DFT results

1. ordered In0.2Al0.8N [#166], (0001)-plane biaxial strain: -1.6%: HSE calculated VBM–CBM gap 4.29 eV; vs experiment: In0.2Al0.8N (alloy, P63mc): band gap 4.44 eV (film, in the basal plane, 300 K, spectroscopic ellipsometry)
2. ordered In0.6Ga0.4N [#160]: PET-OMat-S (machine-learned potential) elastic constant C44 57.40 GPa, Poisson's ratio (Hill) 0.283, hardness (Vickers, empirical estimate) 10.12 GPa, longitudinal wave speed c_L in a polycrystal 5.879 km s⁻¹, v_t (polycrystal) 3.234 km s⁻¹, elastic Debye temperature θ_D 441.6 K
3. ZrTiZnN [#10]: LDA (remark: doubtful: it includes the strain energy of another functional's geometry) excess enthalpy over a mechanical mixture of R-3m Ti2ZnN and R-3m Zr2ZnN 61.35 meV per atom
4. Cd4SnGeO8 [#12], (010)-plane biaxial strain: +0.5%: HSE distance from Ge to its farthest first-shell neighbor 2.007 angstrom, strain perpendicular to the (010) plane -0.560 %
5. ordered InSb0.25As0.75 [#221]: GGA-PBEsol crystallographic density D_x 7.010 g/cm^3, nearest-neighbor distance averaged over all atoms 2.879 angstrom, lattice parameter along the a axis 5.758 angstrom, average bond length from As to its 6 closest atoms 2.879 angstrom, average bond length from Sb to its 6 closest atoms 2.879 angstrom
6. In4AlPSb4 [#160]: AM05 volume per atom 31.9 Å³/atom
7. SrSnN2O8 [#12]: WC (remark: doubtful: it includes the strain energy of another functional's geometry) ΔH_f -0.91 eV per atom
8. PbZn4Te2Se3 [#8]: HSE lowest ω_opt(Γ) (< 0 if imaginary) 33.13 1/cm
9. InGaAl3Sb5 [#160]: GGA-PBEsol elastic constant C44 24.28 GPa, Poisson's ratio (Hill) 0.271, hardness (Vickers, empirical estimate) 4.145 GPa, longitudinal wave speed c_L in a polycrystal 4.255 km s⁻¹, v_t (polycrystal) 2.385 km s⁻¹, elastic Debye temperature θ_D 254.1 K
10. SrLi2O2 [#141]: LDA+U volume per atom 12.8 Å³/atom
11. HfTiZrSn [#99], in the HfTiNbSn lattice: r²SCAN (ρλ)_ab 9.186 10⁻¹⁶ Ω m², ρλ along the c-axis 18.96 10⁻¹⁶ Ω m²
12. MgMn4Se2Te3 [#119]: SevenNet-0 (machine-learned potential) ΔH_f -0.39 eV per atom
13. AlClIBr [#1]: LDA (remark: doubtful: it includes the strain energy of another functional's geometry) excess enthalpy over a mechanical mixture of P1 AlClBr2 and P1 AlClI2 7.273 meV per atom
14. Co3ZnAl2 [#123]: GGA-PBEsol ΔH_f -0.43 eV per atom
15. Ir2CuZn [P4mm], +1.5% uniaxial strain along [100], other dimensions held: MACE-MPA-0 (machine-learned potential) strain energy 3.809 meV per atom, σ_uniaxial (tensile > 0) 5.774 GPa
16. MgCdSSe [#160], (0001)-plane biaxial strain: -2.25%: GGA-PBEsol strain energy 7.843 meV per atom, mean in-plane stress σ_∥ (positive = tensile) -2.127 GPa
17. WC-type ZrSe [P-6m2]: GGA-PBEsol density of states N(E) averaged over approximately E_F ± 0.2 eV 0.112 states/eV per atom
18. SrHfPtAs2 [I-4m2]: GGA-PBEsol elastic constant C44 6.97 GPa, Poisson's ratio (Hill) 0.396, longitudinal wave speed c_L in a polycrystal 3.196 km s⁻¹, v_t (polycrystal) 1.329 km s⁻¹, elastic Debye temperature θ_D 159.8 K
19. InAlAsSb [Pmm2], -1.2% uniaxial strain along [010]: r²SCAN distance from As to its farthest first-shell neighbor 2.651 angstrom, mean transverse normal strain 0.321 %
20. NaCuC2 [P4/mmm], +1% uniaxial strain along [100], other dimensions held: evGW0@r2SCAN calculated VBM–CBM gap 2.28 eV
21. Be2Zn3S5 [#160]: r²SCAN hole eff. mass (directional harmonic avg.) 0.565 m₀
22. SnZr2S2Se4 [C2]: r2SCAN+rVV10 (remark: doubtful: the gap is so narrow that the bands may be inverted) m_e* 0.46 m₀
23. wurtzite ZnSe [P63mc], -4.5% biaxial strain in the (10-10) plane: r2SCAN+D4 static dielectric constant 8.8; vs experiment: unstrained ZnSe (phase not stated): static permittivity 9.1 (single crystal, low frequency, cubic)
24. MgIn2Se2Te2 [#1]: PET-OMat-S (machine-learned potential) compression modulus 23 GPa